As₇BGa₅In (R3m), -1.5% uniaxial strain along [0001] | HISS | volume: 21.7 Å³ per atom
ZrPd3 (Pm-3m) | DFT (r2SCAN) | volume: 16.0 Å³ per atom; vs measured: ZrPd3 (P63/mmc): volume = 15.74 Å³/atom (diffraction)
Ta2CoAl3 (R-3m) | BEEF-vdW | volume: 14.8 Å³ per atom
ethanedinitrile (C₂N₂) (Pbca), at 4 GPa | DFT (LDA) | volume: 11.3 Å³ per atom